Calculated properties

Calculations on MnFe2Ni3 [P2/m, monoclinic] with DFT-PBEsol yield a lattice constant a of 4.318 Å, a lattice parameter b of 2.463 Å, a cell length c of 6.081 Å, a D_calc of 8.802 g/cm3, a nearest-neighbor distance averaged over all atoms of 2.449 Å and a β angle of the conventional unit cell of 90.62 °. Calculations on diamond cubic Si (111) [Fd-3m, cubic] (15.8 Å film, hydrogen-capped) with DFT-PBEsol yield a CBM depth below vacuum of 3.90 eV. With PBEsol+D3(BJ), we obtain for NaBiF4 [R-3m, rhombohedral] (remark: doubtful) an electron effective mass of 1.27 m0. Calculations on MgAs2O6 [P42/mnm] with DFT-PBEsol yield an enthalpy of formation of -1.63 eV atom⁻¹. With SCC-DFTB+LJ (tight binding), we obtain for the (111) surface of C [Fd-3m] (18.5 Å film, hydrogen-capped) a calculated energy band gap of 7.01 eV. In experiments on bulk C (diamond, Fd-3m), the band gap is 5.5 eV. With DFT-PBE, we obtain for Au3CuSn4 (100) [C2/m, monoclinic] (16.5 Å film) an E_surf of 0.77 J m-2. With DFT-PBE, we obtain for NaScAg2AsP [P321, trigonal] a D_calc of 5.604 g/cm3, a nearest-neighbor distance averaged over all atoms of 2.687 Å, a lattice constant a of 6.886 Å, a cell length c of 8.433 Å, a mean As–neighbor distance (9 nearest neighbors) of 2.843 Å and a mean P–neighbor distance (9 nearest neighbors) of 2.813 Å. Calculations on the (100) surface of WGe2 [I4/mmm] (5.0 Å film) with r2SCAN+rVV10 yield a work function φ of 4.88 eV.